Calculated properties

Formula; Space group; measured; Theory; Formation energy [eV/atom]
monoclinic Pb2Nb2O15Se4; C2/c, monoclinic; -; HSE06; -1.47
Cu3Au-type Rh3Hf; -; -; HSE06+D3; -0.95
orthorhombic NiGd; Cmcm, orthorhombic; formation enthalpy -60.6 kJ/mol, or -0.314 eV/atom (powder, direct synthesis calorimetry); LAK; -0.20
huntite-type gadolinium iron borate; -; -; r2SCAN+U; -2.49